When LuHf2TaO8 in P1 is calculated with DFT (r2SCAN), the computed direct band gap is 4.66 eV. We ran hybrid DFT (HSE06) on Mg2NbN3 in Cc and found that its computed direct band gap is 2.68 eV. We ran hybrid DFT (HSE06) on Mg3TeO6 (magnesium orthotellurate) in R-3 and found that its computed direct band gap is 5.40 eV. When Na2ZnSe2 in Ibam is calculated with hybrid DFT (HSE06), the computed direct band gap is 2.88 eV. Experiment gives it a band gap of 2.9 eV (powder, diffuse reflectance). We ran hybrid DFT (HSE06) on AgAlSiS4 in I-4 and found that its computed direct band gap is 4.15 eV. When spinel ZnCo2S4 is calculated with DFT (r2SCAN), the computed direct band gap is 1.20 eV. We ran r2SCANh on double perovskite Ba2ScNbO6 in Fm-3m and found that its computed direct band gap is 4.07 eV and its theoretical density is 6.08 g/cm3. We ran DFT (r2SCAN) on YbLu2O4 in Cmcm and found that its computed direct band gap is 0.07 eV. When Ge5Sb2Te5 in Cm is calculated with r2SCAN+D4, the computed direct band gap is 0.54 eV. We ran r2SCAN+rVV10 on ZrCl2 (zirconium(II) chloride) in P-1 and found that its computed direct band gap is 0.61 eV. We ran HSEsol on GeTe (germanium(II) telluride) in P213 and found that its computed direct band gap is 0.44 eV, its theoretical density is 6.40 g/cm3 and its decomposition energy (negative if stable) is 32 meV/atom. Experimentally, GeTe (rhombohedral, R3m) has a density of 6.18 g/cm³ (300 K). We ran r2SCAN+U+rVV10 on MoSCl3 in C2/c and found that its computed direct band gap is 2.23 eV. When KAlSbCl7 in Cc is calculated with DFT (PBE), the computed direct band gap is 4.26 eV. We ran r2SCAN0 on cubic perovskite rubidium calcium trifluoride and found that its computed direct band gap is 10.12 eV, its theoretical density is 3.47 g/cm3 and its decomposition energy (negative if stable) is -7 meV/atom. Measurements on it find a band gap of 10.9 eV and a density of 3.429 g/cm³ (cubic perovskite, 298 K, X-ray density). When Zr3Rh2IrBi3 in Imm2 is calculated with hybrid DFT (HSE06), the computed direct band gap is 1.51 eV. We ran hybrid DFT (HSE06) on LiCu3ZrSe4 in P-43m and found that its computed direct band gap is 2.89 eV. When Cs7Sn4I3 in P-43m is calculated with hybrid DFT (HSE06), the computed direct band gap is 1.68 eV. We ran DFT (r2SCAN) on Rb2TlAgS2 in C2 and found that its computed direct band gap is 2.29 eV. We ran r2SCANh on Lu3Ta2O9(OH) in Pc and found that its computed direct band gap is 5.12 eV, its theoretical density is 9.41 g/cm3 and its decomposition energy (negative if stable) is 21 meV/atom. When K2AuSb in Cmcm is calculated with hybrid DFT (HSE06), the computed direct band gap is 1.59 eV. When CdAlSiN3 in Cc is calculated with HSEsol, the computed direct band gap is 4.25 eV and the theoretical density is 5.22 g/cm3. When Lu2Hf4O11 in Cm is calculated with hybrid DFT (HSE06), the computed direct band gap is 6.28 eV, the theoretical density is 10.22 g/cm3 and the decomposition energy (negative if stable) is 4 meV/atom. We ran r2SCAN+U on MnF4 (manganese(IV) fluoride) in I41md and found that its computed direct band gap is 2.35 eV. When BaCuSi2O6 in I4/mmm is calculated with hybrid DFT (HSE06), the computed direct band gap is 4.34 eV. We ran hybrid DFT (HSE06) on PbSnO3 in Imma and found that its computed direct band gap is 3.80 eV. In the lab, PbSnO3 (Fd-3m) shows a band gap of 2.8 eV (powder, UV-vis diffuse reflectance). When Se (elemental selenium) in C2/m is calculated with hybrid DFT (HSE06), the computed direct band gap is 1.21 eV. Experimentally, Se (P3221) has a smallest direct gap of 1.95 eV (at an unstated temperature). When LiLuO2 in P21/c is calculated with hybrid DFT (HSE06), the computed direct band gap is 6.05 eV. When K2SiN2 in Ibam is calculated with hybrid DFT (HSE06), the computed direct band gap is 3.35 eV and the theoretical density is 2.67 g/cm3. We ran DFT (PBE) on CaBrCl (calcium bromide chloride) in P2/m and found that its computed direct band gap is 5.05 eV. We ran hybrid DFT (HSE06) on KSrSb in P4/nmm and found that its computed direct band gap is 1.85 eV. When double perovskite Sr2CdTeO6 is calculated with hybrid DFT (HSE06), the computed direct band gap is 3.58 eV. As measured, it has a band gap of 3.8 eV (powder, diffuse reflectance). We ran hybrid DFT (HSE06) on Rb2PtTe in Cmcm and found that its computed direct band gap is 1.41 eV.